DFT results

- La4Zn2O (I4/mmm), (001) surface, 7.3 Å film: HSE12 (remark: doubtful: it includes the strain energy of another functional's geometry) surface energy γ 0.70 J/m2
- Ta2Mo2CN (P-3m1), (10-10) surface, 13.4 Å film: MVS vacuum work function 3.81 eV
- B2Co3Lu (P6/mmm), Zr substitutional on Lu, 1-in-6 replacement: DFT-HSE06 average DOS within approximately ±0.4 eV of the Fermi level 0.273 states/eV per atom
- Fe6Ge6Sc (P6/mmm): PBEsol+DMFT (remark: not the ground state) largest paramagnetic-state d-shell local moment at long times 1.187 Bohr magnetons, maximum equal-time d-shell moment 2.028 Bohr magnetons, quasiparticle mass renormalisation 2.809
- Mg2S8ScTi3 (R-3m), As substitutional on S (next to 1 Mg and 3 Ti), 1-in-16 replacement: SevenNet-l3i5 (machine-learned potential) substitutional energy 1.40 eV
- B3KS5 (P1): r2SCAN+D4 calculated width of the largest electronic gap close to EF 2.925 eV, calculated electronic gap between occupied and empty levels 2.925 eV
- CuTi4Zn (110) surface (P4/mmm), 10.3 Å thick film: DFT-r2SCAN calculated bandgap 0.00 eV
- foordite Nb2O6Sn: GW (G₀W₀@r2SCAN) calculated width of the largest electronic gap close to EF 3.226 eV, calculated electronic gap between occupied and empty levels 3.226 eV; vs lab value: band gap 2.4 eV